Computed values

- YAlGe (yttrium aluminum germanide) [#63], (010) slab, thickness t = 20.6 Å: DFT-PBEsol calculated band gap 0.0 eV
- Sn$_3$Si$_2$CGe$_4$(100) [#44], thickness t = 6.0 Å: DFT-PBEsol calculated band gap 0.0 eV
- C16 NiZr$_2$(101) [#140], thickness t = 6.1 Å: DFT-PBE calculated band gap 0.0 eV; vs observed: bulk NiZr2 (I4/mcm): band gap 0 eV (a metal, no gap)
- Ge$_2$N$_2$O [#36]: PBE0@PBE calculated band gap 4.8 eV
- Sn$_2$Ti$_2$Te$_3$SSe$_4$, 2D sheet: DFT-PBE calculated band gap 0.0 eV
- Ni-Cu compound NiCu$_2$ [#71], (010) slab, thickness t = 3.6 Å: DFT-PBE calculated band gap 0.0 eV
- ZrSiC2 [R3m], (11-20) surface, 6.6 Å film: DFT (LDA) calculated band gap 0.6 eV
- ZrHfCO(11$\bar{2}$0) [#160], thickness t = 8.1 Å: DFT-PBEsol calculated band gap 0.0 eV